orthorhombic TaScHo2O7 (Imma) was studied in GW (G₀W₀@r2SCAN) (remark: 4f levels left out), where its calculated band gap equals 4.96 eV.
trigonal SnCdTeO6 (P312) was studied in HSE06, where its calculated band gap equals 3.32 eV.
Within DD-r2SCANH with spin-orbit coupling, orthorhombic InLiS2 (Pmc21) is found to have a calculated band gap of 3.90 eV. In the lab, InLiS2 (orthorhombic wurtzite-type (beta-NaFeO2 type), Pna21) shows a band gap of 3.57 eV (single crystal, 300 K, optical absorption edge).
Within r2SCAN, rhombohedral TiPbF6 (R-3) is found to have a calculated band gap of 4.80 eV.
Within HSE06, MgCdS2 (R-3m) is found to have a calculated band gap of 2.42 eV.
Within HSE06, β-As2Te3 (R-3m) is found to have a calculated band gap of 0.41 eV. Experiment gives As2Te3 (amorphous) an optical gap of 0.83 eV (298 K, from (αħω)^1/2 extrapolation).
Within r2SCAN+rVV10, monoclinic Zr2CsSe4 (P21/m) is found to have a calculated band gap of 0.00 eV.
trigonal SnK2F6 (P31c) was studied in HSE06, where its calculated band gap equals 7.87 eV.